DFT results

rhombohedral Mn4CdS5 in R-3m, +1.5% biaxial strain in the (0001) plane; DFT-PBEsol; lattice constant a 3.604 Å; lattice constant c 43.70 Å; density 4.991 g/cm³; mean distance to the nearest neighbour 2.518 Å; shortest distance from Mn to its first shell of neighbours 2.482 Å; longest distance from Mn to its first shell of neighbours 2.515 Å
orthorhombic TaScMg2 in Pmm2, +2.4% biaxial strain in the (001) plane, other dimensions held; DFT-PBE; density of states within about 0.2 eV of the Fermi level 0.974 states/eV per atom
hexagonal Rh5B4 in P63/mmc, -1.5% uniaxial strain along [11-20]; DFT-r2SCAN; mean transverse strain 0.633 %
hexagonal Pt5Y in P6/mmm; MACE-MPA-0 (machine-learned potential); formation energy -0.68 eV per atom
tetragonal ordered Cd0.5Hg0.5Te in P-4m2; DFT-PBEsol (remark: doubtful); elastic constant C44 17.89 GPa; Poisson's ratio (Hill average) 0.364; longitudinal speed of sound in a polycrystal 2.918 km/s; transverse speed of sound in a polycrystal 1.349 km/s; elastic Debye temperature 139.1 K
monoclinic Si3CO8 in C2, -1.5% biaxial strain in the (001) plane; PBE+D3; mean electron effective mass 0.62 electron masses
orthorhombic ordered InP0.75As0.25 in Amm2, +1.5% shear strain between [100] and [001]; GFN1-xTB (tight binding); energy relative to the unstrained cell 0.529 meV/atom; shear stress 0.433 GPa
D019 Fe3Ge in P63/mmc; DFT-PBEsol; density of states within about 0.2 eV of the Fermi level 0.703 states/eV per atom; spin polarisation near the Fermi level -27.01 %; largest spin moment on one atom 2.079 μB [expt.: ordered moment = 2 μB (hexagonal kagome, Mn3Sn type, for Fe)]
cubic NaMoCs2F6 in Fm-3m; DFT-r2SCAN; net magnetic moment 0.30 μB per atom
famatinite Ga0.75Al0.25As, +2% uniaxial strain along [100]; DFT-PBEsol; lowest optical phonon at the zone centre (negative if imaginary) 75.09 cm⁻¹
monoclinic MnSbO3 in C2/c, spins alternating (100) planes; DFT-r2SCAN; calculated band gap 0.97 eV
cubic perovskite HfCaO3, at 6 GPa; DFT-r2SCAN; mean electron effective mass 0.50 electron masses
monoclinic WHfO4 in Pc, at 7.5 GPa; DFT-r2SCAN; calculated band gap 0.00 eV
hexagonal ScInO3 in P63/mmc; WC; calculated band gap 2.30 eV
rhombohedral Ni3Mn3Ge2 in R-3m; DFT-PBE; net magnetic moment 0.74 μB per atom
tetragonal VIrO4 in P-421m; SevenNet-l3i5 (machine-learned potential) (remark: doubtful: it relaxed to a cell whose proportions differ from the given one's by over 8%); shear modulus (Hill average) 76.59 GPa; Young's modulus (Hill average) 205.3 GPa; elastic constant C11 257.0 GPa; elastic constant C12 201.0 GPa; elastic constant C13 161.0 GPa; elastic constant C33 383.6 GPa
CsKMgS2 in P-4m2; DFT-r2SCAN; formation energy -1.03 eV per atom
MgPbHfTiO6 in Amm2, at 6 GPa; optB88-vdW; calculated band gap 1.77 eV
monoclinic ordered Hf0.5Zr0.5N in C2/m, +3% uniaxial strain along [001]; DFT-PBE; density of states within about 0.2 eV of the Fermi level 0.251 states/eV per atom; energy relative to the unstrained cell 13.84 meV/atom; uniaxial stress, positive in tension 12.18 GPa
B2 PtMn; DFT-PBEsol (remark: not the ground state); largest spin moment on one atom 3.798 μB [expt.: PtMn (P4/mmm): ordered moment = 4.3 μB (for Mn, atomically ordered)]
monoclinic ordered GeSe0.75Te0.25 in Pm, -3% biaxial strain in the (001) plane; vdW-DF-cx; calculated band gap 0.00 eV
TiHf2S3Se3, 2D sheet, on the lattice of Hf2ZrS3Se3; DFT-PBE; ionization potential 5.79 eV
orthorhombic NbYO4 in Cmmm; GW (G0W0 from PBE); calculated band gap 3.59 eV [expt.: NbYO4 (C2/c): optical gap = 4.4 eV (at an unstated temperature, from Tauc plots of transmittance, on a single crystal)]
tetragonal Cu2MgO3 in P4mm; DFT-r2SCAN (remark: doubtful); density of states within about 0.4 eV of the Fermi level 0.292 states/eV per atom